DFT results

When cubic MgFeCo2 (space group No. 225) is calculated with r2SCAN, the ρ is 6.75 g cm⁻³, the signed distance to the hull of all other phases (positive above) is 202 meV per atom, the cohesive energy is 3.87 eV/atom and the DOS at the Fermi level is 0.84 per eV per atom. When hexagonal LiCd (space group No. 194) is calculated with r2SCAN, the ρ is 5.11 g cm⁻³, the signed distance to the hull of all other phases (positive above) is 106 meV per atom, the cohesive energy is 1.48 eV/atom and the DOS at the Fermi level is 0.46 per eV per atom. When orthorhombic Be2ScF7 (space group No. 65) is calculated with PBE, the cell volume per atom is 19 A^3/atom. We ran r²SCAN+U on FeF3 (space group R32) and found that its cell volume per atom is 15 A^3/atom. In the lab, FeF3 (R-3c) shows a volume of 12.98 Å³/atom (diffraction).